## Ti8ZnPt3 in C2/m
PBEsol+DMFT results
computed VBM–CBM gap: 0.00 eV

## YZr2Rh in P4mm
DFT (r2SCAN) results
remark: doubtful
intraband plasma frequency ω_p (E ∥ c): 2.775 eV

## CdMg2SeTe2 in I-4m2
hybrid DFT (HSE06) results
formation energy per atom: -1.00 eV/atom

## Ag5Al in P4/mmm, -1.5% [100] uniaxial strain
EAM (force field) results
remark: without LO-TO splitting
highest optical phonon frequency at Γ: 242 cm-1

## Hf3TiC2N2 in Pmm2, on the lattice of Hf3ZrC2N2
optB88-vdW results
near-Fermi-level density of states (DOS, window half-width ≈ 0.2 eV): 0.249 states/eV per atom

## NdIrSi3 in I4mm, keeping the NdCoSi3 lattice
DFT (PBEsol) results
remark: without LO-TO splitting
highest optical phonon frequency at Γ: 470 cm-1

## BaLa2O4 in Fd-3m
r²SCAN50 results
computed min. direct gap: 7.757 eV

## Na2NiPd2 in C2/m
DFT (r2SCAN) results
near-Fermi-level density of states (DOS, window half-width ≈ 0.4 eV): 0.609 states/eV per atom
spin polarization near the Fermi level: -57.84 %
largest atomic spin magnetic moment: 1.073 μ_B

## InAl2N3 in P3m1, -1.5% [0001] uniaxial strain
MACE-MPA-0 (machine-learned potential) results
cell volume per atom: 12.1 Å3/atom

## CoCuPd8 in Cmmm, at 6 GPa
DFT-LDA results
net spin moment: 0.38 μB per atom

## Al2S2Se in Immm
DFT (PBEsol) results
formation energy per atom: -0.92 eV/atom

## LaPd2Au4 in I4/mmm, keeping the SrPd2Au4 lattice
hybrid DFT (HSE06) results
near-Fermi-level density of states (DOS, window half-width ≈ 0.2 eV): 0.346 states/eV per atom

## TaW3Se7Te in P3m1
MS1 results
remark: doubtful: it includes the strain energy of another functional's geometry
formation energy per atom: -0.49 eV/atom

## HfTi2Zn in P4/mmm
DFT (PBEsol) results
crystal density: 8.409 g/cm^3
avg. NN distance r_NN: 2.865 Å
cell length a: 4.052 Å
cell length c: 4.085 Å
⟨d⟩ from the Zn site to its 12 NNs: 2.873 Å

## Y4SeO3F4 in I4mm
DFT (r2SCAN) results
remark: doubtful
directionally averaged hole effective mass (harmonic mean): 0.792 m_e

## Fe5Co3 in R32
DFT (PBEsol) results
cell volume per atom: 11.1 Å3/atom

## Li3GaP2O8 in C2/m
DFT (r2SCAN) results
static dielectric constant: 11.6

## TiWNiAl in F-43m
DFT-LDA results
computed VBM–CBM gap: 0.00 eV

## ordered Mg0.4Cd0.6S0.6Se0.4 in R3m, +3% isotropic strain within the (0001) plane
DFT (PBEsol) results
strain energy: 12.71 meV atom⁻¹
mean in-plane stress σ_∥ (positive = tensile): 2.645 GPa

## ScWF6 in Fm-3m
hybrid DFT (HSE06) results
near-Fermi-level density of states (DOS, window half-width ≈ 0.2 eV): 1.305 states/eV per atom

## Cd3HgZn2S6 in P3m1
LC-ωPBE results
computed VBM–CBM gap: 6.73 eV

## ScVO4 in Cmcm
DFT (PBEsol) results
lowest optical-branch frequency at the BZ center (negative for an imaginary mode): 131.2 cm-1
relative permittivity ε_r (electronic contribution, averaged over directions): 4.482
zero-frequency electronic refractive index (directional average): 2.117

## Si3CO8 in C2
DFT (r2SCAN) results
Debye temperature derived from elastic moduli: 478.6 K

## ScAl2N3 in Imm2
vdW-DF-C09 results
electron effective mass: 0.49 m_e

## Cs2HfCl6 in Fm-3m
DFT (r2SCAN) results
computed VBM–CBM gap: 4.66 eV
lab value: optical gap 5.6 eV (powder, photoluminescence excitation maximum of the intrinsic 375 nm emission)

## ZrNiGe in P4/nmm
DFT (PBEsol) results
elastic stiffness c33: 293.5 GPa
elastic stiffness c44: 80.21 GPa
direction-averaged ω_p: 2.769 eV
in-plane Drude plasma frequency: 3.058 eV
intraband plasma frequency ω_p (E ∥ c): 2.074 eV
orientation-averaged ρλ product: 18.55 10⁻¹⁶ Ω m²

## Ba2ZrSnO6 in R-3
rigid-ion Morse (force field) results
cell volume per atom: 14.4 Å3/atom

## Y3RuNi2 in P4/mmm, on the lattice of Y3RuAu2
DFT (PBEsol) results
phonon-induced electrical resistivity parallel to the basal plane at 300 K: 23.27 uOhm cm
ρ_c (phonon-limited, 300 K): 11.76 uOhm cm
electron-phonon coupling parameter: 0.254
electron mean free path (EMFP) at 300 K: 8.836 nm

## Al2O3 in R3m, -1.2% biaxial strain in the (10-10) plane
PBEsol on HSE06 bands + spin-orbit coupling results
directionally averaged electron mobility at 300 K: 231.1 cm²/(V s)
electron mobility μ_n (avg. in strained plane, T = 300 K): 227.6 cm²/(V s)
μ_e at 300 K (⊥ strained plane): 238.2 cm²/(V s)
lab value: unstrained Al2O3 (trigonal, R-3c): electron mobility 3 cm²/(V s)

## ordered Cd0.75Hg0.25S0.25Se0.25Te0.5 in Cm
DFT (r2SCAN) results
formation energy per atom: -0.54 eV/atom

## CaV2O6 in C2/m
PET-OMAD-S (machine-learned potential) results
cell volume per atom: 14.4 Å3/atom

## cubic antiperovskite Ca3GeO, +1.5% [001] uniaxial strain
BEEF-vdW results
cell volume per atom: 21.8 Å3/atom
lab value: unstrained Ca3GeO (Pm-3m): volume 21.14 Å³/atom (diffraction)